DFT results

formula & symmetry & case & functional & remark & result & observed \\
\hline
Y2SnTe4 (yttrium tin telluride) & #2 & Pb on the Sn site, 1/5 substitution & r²SCAN & - & unit cell dimension a 4.416 Å; b 7.643 Å; lattice parameter c 8.583 Å; mean distance between the dopant and its 6 nearest neighbours 3.242 Å; change in cell volume per atom 0.536 % & - \\
thallium(III) fluoride & #62 & - & r²SCAN & - & atomic volume 12.5 Å³ per atom & volume = 12.25 Å³/atom (diffraction) \\
CrNi3 & P4/mmm & neutral Ni vacancy (next to 12 Ni), 36-atom cell, Cr-rich & MACE-MPA-0 (machine-learned potential) & - & formation energy 1.42 eV & - \\
Li3SbO4 & P2/c & - & r²SCAN & - & E_f -2.10 eV atom⁻¹ & - \\
Cs3 H4 K1 S2 Se2 & #1 & - & HSE06 & - & median optical excitation energy 8.834 eV & - \\
Ag-In compound AgIn & - & (100) thin film, around 13 Å in thickness, indices relative to the ordered structure's axes, outermost In exchanged for Sn & PBEsol & - & calculated Eg 0.00 eV & - \\
CaZn & Cmcm & neutral Ca interstitial, 24-atom cell & r²SCAN & - & electronic DOS in a window of about ±0.4 eV centered on the Fermi energy 0.676 states/eV per atom & - \\
ordered Rb0.5Li0.5Cl & #63 & - & PET-OMat-S+D3(BJ) (machine-learned potential) & - & atomic volume 26.2 Å³ per atom & - \\
Mg2 Pb8 S1 Se4 Te5 & #38 & - & PBEsol & doubtful: the gap is so narrow that the bands may be inverted & harmonic average of the effective mass of holes over crystal directions 0.212 m_0 & - \\
Ba2Sr2Bi2S (barium strontium bismuth sulfide) & #139 & - & PET-OMat-S (machine-learned potential) & - & G_VRH 17.50 GPa; VRH Young's modulus 43.64 GPa; c11 70.63 GPa; c12 6.27 GPa; c13 10.58 GPa; c33 62.48 GPa & - \\
Ti4TaGe3 (titanium tantalum germanide) & #140 & neutral Ta monovacancy, 32-atom supercell & r2SCAN+SOC & - & electronic DOS in a window of about ±0.4 eV centered on the Fermi energy 0.783 states/eV per atom & - \\
Al6 As5 P1 & #8 & neutral Al monovacancy (site 3 of 4), 36 atoms per supercell, pure elements as reference & rSCAN & doubtful: it includes the strain energy of another functional's geometry & formation energy 4.97 eV & - \\